Within OFR2, PdPtSb4 (Fd-3m, no. 227) is found to have an electronic density of states near the Fermi level (within about 0.4 eV) of 0.349 states/eV per atom.
cubic barium ruthenium trioxide was studied in PBEsol, where its theoretical electronic band gap equals 0.00 eV.
CuPtF4 (Immm, no. 71) (-1.5% [100] uniaxial strain) was studied in r2SCAN+D3(BJ), where its electronic density of states near the Fermi level (within about 0.2 eV) equals 0.252 states/eV per atom, its spin polarization around the Fermi energy equals -82.70 % and its largest single-site spin moment (m_max) equals 0.555 μ_B.
Kr (krypton) (P6_3/mmc, no. 194) (P = 4 GPa) was studied in r2SCAN+rVV10, where its volume per atom equals 31.7 Å3/atom.
GaAuSeTe (P-6m2, no. 187) was studied in BEEF-vdW, where its volume per atom equals 31.7 Å3/atom.
K2TeCl4I2 (I4/m) was studied in PBEsol, where its C13 equals 8.97 GPa, its C33 equals 18.77 GPa, its C44 equals 6.43 GPa, its Poisson's ratio from the Hill-averaged bulk and shear moduli equals 0.294, its longitudinal wave speed c_L in a polycrystal equals 2.148 km s⁻¹ and its aggregate shear-wave velocity V_S equals 1.160 km s⁻¹.
Pd5Ru (C2/m, no. 12) (-0.8% [100] uniaxial strain) was studied in r²SCAN, where its electronic density of states near the Fermi level (within about 0.2 eV) equals 1.530 states/eV per atom, its strain energy E_s equals 0.611 meV per atom and its uniaxial tensile stress (negative in compression) equals -1.701 GPa.
β-InSe (P63/mmc) (-1% biaxial strain in the (0001) plane) was studied in PBEsol0, where its theoretical direct gap E_g,dir equals 1.873 eV. In the lab, InSe (P63/mmc) shows a band gap of 1.34 eV (as the energy of the lowest free exciton, at 17 K, by optical absorption, on a single crystal).
Within PBEsol, VNa2S2F (C2/m, no. 12) (under +3.38% shear between [010] and [100]) (remark: doubtful: the result may have an error that comes from the set-up or the analysis) is found to have a largest single-site spin moment (m_max) of 1.412 μ_B.
Within MACE-MPA-0 (machine-learned potential), BiU2N2 (I4/mmm, no. 139) (ε_biax = +1.6% in the (001) plane) is found to have a volume per atom of 19.3 Å3/atom. Measurements on unstrained BiU2N2 (I4/mmm) find a volume of 19.37 Å³/atom (diffraction).
Within vdW-DF2, beta-GaS (P63/mmc) (at 4 GPa) is found to have a theoretical electronic band gap of 1.40 eV. In the lab, GaS (P63/mmc) at ambient pressure shows a band gap of 2.5 eV.
Within LDA, SnPt (Pm-3m, no. 221) is found to have a theoretical electronic band gap of 0.00 eV. As measured, SnPt (B8_1, P63/mmc) has a band gap of 0 eV (a metal, no gap).